DFT results

When Ga$_{3}$AsBi$_{2}$ (space group I$\bar{4}$m2) is calculated with DFT-PBEsol, the V/N is 28.5 Å3/atom.
When RbGaSbH (space group P3m1) is calculated with DFT-PBEsol, the V/N is 25.6 Å3/atom.
We ran r2SCAN+D4 on ordered In$_{0.5}$Al$_{0.5}$P$_{0.25}$As$_{0.75}$ (space group Pmm2) and found that its V/N is 24.6 Å3/atom.
When Sr$_{6}$ZrO$_{8}$ (space group Fm$\bar{3}$m) (at 4 GPa) is calculated with PET-OMat-S+D3(BJ) (machine-learned potential), the V/N is 16.7 Å3/atom.
When AlSiCN (space group P3m1) (-0.8% uniaxial strain along [11-20]) is calculated with AM05, the V/N is 10.4 Å3/atom.
When BaCa$_{3}$Pd (space group Pm$\bar{3}$m) is calculated with PET-OMAD-S (machine-learned potential), the V/N is 36.9 Å3/atom.
When ordered Hg$_{0.25}$Cd$_{0.5}$Zn$_{0.25}$Te (space group I$\bar{4}$) is calculated with DFT-r2SCAN, the V/N is 33.5 Å3/atom.
When ordered Ga$_{0.2}$In$_{0.8}$P$_{0.4}$As$_{0.6}$ (space group Imm2) is calculated with SOGGA11, the V/N is 26.6 Å3/atom.
We ran DFT-PBEsol on Ti$_{8}$Ni$_{2}$AgPd (space group I4/mmm) and found that its V/N is 15.1 Å3/atom.
We ran DFT (LDA) on RbMgAgTe2 (space group I-4m2) (-1% uniaxial strain along [001]) and found that its V/N is 29.0 Å3/atom.
We ran DFT-PBEsol on elemental lead (space group Im$\bar{3}$m) and found that its V/N is 29.8 Å3/atom. Experiment gives Pb (Fm-3m) a volume of 30.32 Å³/atom (diffraction).
When SeTe$_{2}$ (space group P1) (+1% biaxial strain in the (001) plane) is calculated with DFT (LDA), the V/N is 29.4 Å3/atom.